Task: estimate the DFT (PBEsol) result for beta-N4Si3 (input structure in space group P63/m).
Answer: calculated band gap 4.17 eV
When N4Si3 (amorphous) is measured, the band gap is 5.0 eV (stoichiometric).

Q: What does DFT (PBEsol) give for AlCr2NbSe6 (No. 146) (+1.5% (0001) biaxial strain, out-of-plane dimension fixed)?
A: The density of states within about 0.2 eV of the Fermi level is 0.326 states/eV per atom, the spin polarisation near the Fermi level is -50.13 %, the largest spin moment on one atom is 2.718 μB, the energy relative to the unstrained cell is 4.691 meV/atom and the mean in-plane stress, positive in tension is 2.532 GPa.

Task: estimate the MACE-MPA-0 (machine-learned potential) result for VCoNiSi6 (I4mm) (+3% biaxial strain in the (001) plane).
Answer: volume 14.2 Å³ per atom

Task: estimate the rev-vdW-DF2 result for ordered W0.25Mo0.75Se0.5Te1.5 (No. 187).
Answer: lowest optical phonon at the zone centre (negative if imaginary) 15.63 cm⁻¹

Task: estimate the DFT (PBE) result for HfWSe5 (I4mm) (at 3 GPa).
Answer: density of states within about 0.2 eV of the Fermi level 0.547 states/eV per atom

Task: estimate the DFT (PBEsol) result for BiNa6O8Sb (No. 3) (-4.5% biaxial strain parallel to (100)).
Answer: volume 11.9 Å³ per atom

Task: estimate the DFT (PBE) result for BaO6RuSrTi (No. 99).
Answer: calculated band gap 0.00 eV

Task: estimate the r2SCAN meta-GGA result for AlAs2Sc (No. 156).
Answer: energy of formation -0.81 eV per atom

Task: estimate the DFT-LDA result for AlBP2 (No. 187).
Answer: lowest optical phonon at the zone centre (negative if imaginary) -270.3 cm⁻¹

Task: estimate the revPBE result for C2Cr3N4Ti3 (No. 156) (remark: doubtful).
Answer: density of states within about 0.4 eV of the Fermi level 0.516 states/eV per atom and largest spin moment on one atom 2.108 μB

Q: What does DFT (PBE) give for ordered AgTa0.5Nb0.5O3 (No. 146) (+1.5% biaxial strain parallel to (0001)) (remark: doubtful)?
A: The hole mass (harmonic mean over directions) is 3.163 m_e.

Task: estimate the Stillinger-Weber (force field) result for ordered Cd0.25Hg0.75S0.75Se0.25 (No. 38).
Answer: lowest optical phonon at the zone centre (negative if imaginary) 57.98 cm⁻¹

Q: What does rigid-ion Morse (force field) give for O8Si3Ti (No. 115) (+2% axial strain in the [001] direction)?
A: The volume is 18.5 Å³ per atom.

Task: estimate the DFT (PBE) result for ordered Cs0.5K0.5Cl0.5I0.5 (No. 160) ([1-100], [0001] shear strain component = +1.12%).
Answer: energy relative to the unstrained cell 0.143 meV/atom and shear stress 0.092 GPa

Task: estimate the DFT (PBEsol) result for AgCo (No. 65).
Answer: density of states within about 0.2 eV of the Fermi level 1.165 states/eV per atom, mean Fermi velocity 3.019 10⁵ m/s, spin polarisation near the Fermi level -75.07 % and largest spin moment on one atom 1.735 μB

Task: estimate the DFT (PBEsol) result for N3Ti2Zr (No. 10).
Answer: density of states within about 0.4 eV of the Fermi level 0.403 states/eV per atom

Task: estimate the DFT (PBEsol) result for tetragonal perovskite BaO3Ti.
Answer: lattice constant a 3.967 Å, lattice constant c 4.070 Å, density 6.044 g/cm³, mean distance to the nearest neighbour 2.089 Å, shortest distance from Ba to its first shell of neighbours 2.788 Å and longest distance from Ba to its first shell of neighbours 2.897 Å
Experiment gives BaO3Ti (P4mm) a = 3.992, c = 4.036 Å (tetragonal, bulk) and a density of 6.08 g/cm³.

Task: estimate the rVV10 result for Cl2Mn (No. 166) (cell parameters taken from CoCl2) (remark: without LO-TO splitting).
Answer: top optical phonon 265 cm⁻¹
In experiments on unstrained Cl2Mn (R-3m), the highest zone-centre phonon is 234.5 cm⁻¹ (298 K, A1g mode, Raman).

Task: estimate the r²SCAN+rVV10 result for CuGeMg2O4 (No. 8) (ε = +1.5% along [001], all other strain components zero).
Answer: calculated band gap 0.00 eV

Task: estimate the GW (G0W0 from PBE) result for F2HLi (No. 166).
Answer: calculated band gap 12.45 eV

Q: What does HSE06@PBE give for Li2Sr6SbAsO12 (R-3) (+0.8% biaxial strain in the (11-20) plane)?
A: The calculated smallest direct gap is 5.119 eV.

Q: What does DFT-LDA give for S4Se2V3 (No. 164) (+1% axial strain in the [11-20] direction)?
A: The largest spin moment on one atom is 0.024 μB.

Task: estimate the r2SCAN meta-GGA result for NbRuCo2 (P4/mmm).
Answer: density of states within about 0.2 eV of the Fermi level 0.891 states/eV per atom and mean Fermi velocity 3.586 10⁵ m/s

Task: estimate the SevenNet-0 (machine-learned potential) result for PbHfO3 (Pnma).
Answer: volume 14.1 Å³ per atom
In the lab, PbHfO3 (Pbam) shows a volume of 14.10 Å³/atom (100 K, diffraction).